DFT results

[HSE06@PBE] Mg2ZrO4 (space group I-42d): calculated widest gap near the Fermi level = 5.278 eV, calculated gap between filled and empty levels = 5.278 eV
[PBE+D3] Rb4HCl3 (space group P4/mmm) (remark: doubtful: it includes the strain energy of another functional's geometry): formation energy = -1.6 eV/atom
[PW91] arsenopyrite (FeAsS): calculated smallest direct gap = 0.973 eV; vs experiment: band gap 0.78 eV
[DFT-PBEsol] TiTaO4 (space group I4_1md): net magnetic moment = 0.1 μB/atom
[DFT-PBEsol] AlIn3Ga4As8 (space group R3m): volume = 25 Å³/atom
[PW91] ZrSnS4 (space group P2/m), sheet, 1 layer: calculated smallest direct gap = 0.784 eV
[PET-OMat-S (machine-learned potential)] wurtzite InP (space group P63mc), (10-10) surface, 7.3 Å film: surface energy = 0.5 J/m2; vs experiment: InP (F-43m): surface energy 0.86 J/m² (single crystal, (110) face, indentation bend fracture)
[DFT-PBEsol] L10 NiZn, (110) surface, 3.8 Å film (remark: doubtful): density of states within about 0.2 eV of the Fermi level = 0.519 states/eV per atom
[RPBE] KBiS2 (space group R-3m), (11-20) surface, 10.2 Å film (remark: doubtful: it includes the strain energy of another functional's geometry): surface energy = 0.3 J/m2
[MACE-MPA-0 (machine-learned potential)] Co4HfZrSi3Ge (space group Amm2): bulk modulus = 181 GPa
[PET-OMat-S (machine-learned potential)] Pt2GeSi (space group Pmn21), (100) surface, 3.7 Å film: surface energy = 0.8 J/m2
[DFT-PBEsol] BaPbTi2O6 (space group I4mm), neutral O monovacancy (next to 1 Ti), 30-atom cell, from the pure elements: formation energy = 5.1 eV
[WC] ferroelectric LiNbO3, (11-20) surface, 5.2 Å film: electron affinity = 2.8 eV; vs experiment: LiNbO3 (R3c): electron affinity 1.5 eV
[HSE06@PBE] PtPdSe2S2 (space group P21/c), neutral Se-on-S antisite, 24-atom cell: calculated widest gap near the Fermi level = 0.977 eV, calculated gap between filled and empty levels = 0.977 eV
[DFT-r2SCAN] Pb4SnS5 (space group Immm), (010) surface, 11.6 Å film: electron affinity = 2.9 eV
[DFT (LDA)] CdGeBi2 (space group P-4m2), Sn on the Bi site, 25% Sn: lattice constant c = 5.823 Å, mean distance from the doped site to its 4 nearest neighbours = 2.968 Å, change in volume per atom = -2.848 %
[HSE06@PBE] zincblende ZnO, (110) surface, 9.8 Å film: ionization energy = 7.5 eV; vs experiment: ZnO (P63mc): ionisation energy 7.82 eV (photoemission threshold)
[PBE+D3(BJ)] TiSeS (space group P-3m1), Bi on the Se site, 12.5% Bi: lattice constant a = 3.399 Å, lattice constant c = 11.63 Å, mean distance from the doped site to its 3 nearest neighbours = 2.943 Å, change in volume per atom = 1.327 %
[PBEsol+D3(BJ)] In2Al5P7 (space group Cm), Ge on the Al site (site 5 of 5), 1 in 15: calculated widest gap near the Fermi level = 0.691 eV, calculated gap between filled and empty levels = 0.000 eV
[DFT-PBEsol] Cd2Zn3S4Se (space group R3m), (11-20) surface, 5.9 Å film: mean distance to the nearest neighbour = 2.345 Å, distance between the film's outermost nuclei = 4.488 Å, shortest distance between two atoms = 2.245 Å
[DFT (LDA)] BeFeCoSi (space group F-43m) (remark: doubtful: it includes the strain energy of another functional's geometry): formation energy = -0.7 eV/atom
[rev-vdW-DF2] NbC (space group I4/mmm), Mo substituting for Nb, under -0.8% of biaxial strain in the (001) plane, 1 in 16: density of states within about 0.4 eV of the Fermi level = 0.361 states/eV per atom
[EAM (force field)] CoCuAl (space group P3m1), (11-20) surface, 5.3 Å film: surface energy = 1.6 J/m2
[DFT-PBE] Ti2GaAl (space group Pmmm), (110) surface, 6.9 Å film: work function = 4.3 eV
[DFT-PBEsol] VGaO3 (space group R32): formation energy = -2.1 eV/atom
[HSE06@PBE] Sn5S3Se7 (space group Cm), 2D sheet, 1 layer: calculated band gap = 1.5 eV
[HSE06@PBE] In3AlP4 (space group P3m1), (11-20) surface, 6.1 Å film: calculated smallest direct gap = 1.892 eV; vs experiment: In3AlP4 (alloy, P63mc): band gap 2.05 eV (nanostructure, 300 K, cathodoluminescence)
[RPBE] PbCdSeTe (space group Cm): volume = 31 Å³/atom
[DFT-PBEsol] Ga10AlInP10As2 (space group P1), neutral As self-interstitial, 24-atom cell: calculated gap between filled and empty levels = 0.000 eV
[DFT-r2SCAN] HfSnTi2O8 (space group C2): volume = 11 Å³/atom
[DFT-PBEsol] MgZnO2 (space group P3m1), (11-20) surface, 9.8 Å film: ionization energy = 5.8 eV
[PET-OMat-S (machine-learned potential)] Sc4AlRu3 (space group Im-3m): transverse speed of sound in a polycrystal = 3.061 km/s, elastic Debye temperature = 394.7 K